Calculated properties

cadmium metasilicate (R32, No. 155) was studied in DFT (PBEsol), where its calculated E$_{g}$^dir equals 2.177 eV. As measured, CdSiO3 (P21/c) has a band gap of 5.1 eV (powder, 10 K, synchrotron UV-VUV luminescence excitation edge).

ordered Sr0.5Ba0.5HfO3 (P4/mmm) (on the lattice of SrPbHf2O6) was studied in HSE06@PBE, where its calculated E$_{g}$^dir equals 5.725 eV.

Within GW (G0W0@PBE), zinc-blende beryllium sulfide (+1.5% uniaxial strain along [001], other dimensions held) is found to have a calculated E$_{g}$^dir of 7.079 eV.

Within GW (G0W0@PBE), 1T-HfSe2 (P-3m1) is found to have a calculated E$_{g}$^dir of 2.208 eV. Measurements on it find a smallest direct gap of 2.02 eV (1T, reflectivity).

GaAlO3 (R32) was studied in DFT (PBEsol), where its calculated E$_{g}$^dir equals 3.807 eV. In experiments on GaAlO3 (alloy, R-3c), the band gap is 6.45 eV (film, XPS energy-loss onset).

Within PBE0@PBE, SiCO4 (C2221) (at 10 GPa) is found to have a calculated E$_{g}$^dir of 9.602 eV.

Ba$_{2}$ZrTiO$_{6}$ (P4/mmm, No. 123) (+1% uniaxial strain along [001]) was studied in PBEsol0, where its calculated E$_{g}$^dir equals 4.143 eV.

KScZr$_{2}$O$_{6}$ (Pmm2, No. 25) was studied in PBE+U, where its calculated E$_{g}$^dir equals 3.878 eV.

Within DFT (PBEsol), H$_{2}$ZnSO$_{5}$ (P-1, No. 2) (-3.6% biaxial strain in the (100) plane, other dimensions held) is found to have a calculated E$_{g}$^dir of 4.816 eV.

Within TPSS, Ge$_{3}$Si$_{3}$N$_{8}$ (Pm, No. 6) is found to have a calculated E$_{g}$^dir of 3.523 eV.

K2Li2AsBr (R3m) (at 0.5 GPa) was studied in HSEsol, where its calculated E$_{g}$^dir equals 0.867 eV.

Within rev-vdW-DF2, SnPbSSe (P3m1, No. 156) is found to have a calculated E$_{g}$^dir of 0.649 eV.